Calculated properties

| crystal | symmetry | case | theory | remark | result | measured |
|---|---|---|---|---|---|---|
| O₄SiZr | Cmmm, No. 65 | - | rigid-ion Morse (force field) | - | bulk modulus 286 GPa | O4SiZr (zircon, I41/amd): bulk modulus 227.98 GPa (single crystal, 298 K, adiabatic, Hill average from single-crystal elastic constants, ultrasonic pulse) |
| LiCrO2 | C2/m | - | DFT (PBEsol) | - | largest spin moment on one atom 2.606 μB | LiCrO2 (R-3m): ordered moment 2.68 μB (for Cr, neutron diffraction) |
| ordered In₀.₅Ga₀.₅Sb | Pmn2₁, No. 31 | - | CHGNet 0.3.0 (machine-learned potential) | - | volume 33.2 Å³ per atom | - |
| β-V2N | P-31m | - | DFT (PBE) | - | volume 10.5 Å³ per atom | - |
| N₄NbO₄Ta₃ | Cm, No. 8 | - | rSCAN | - | formation energy -2.08 eV per atom | - |
| GaNbO4 | Cmmm | +1.5% biaxial strain in the (001) plane | DFT (PBE) | - | lowest optical phonon at the zone centre (negative if imaginary) -50.35 cm⁻¹; mean electronic relative permittivity 5.670 | - |
| Al₂GaN₃ | Immm, No. 71 | - | DFT (PBE) | without LO-TO splitting | highest zone-center phonon frequency 630 cm⁻¹ | - |
| BiGa₂SbTe₆ | - | ultrathin sheet | DFT-LDA | - | mean electron effective mass 0.19 electron masses | - |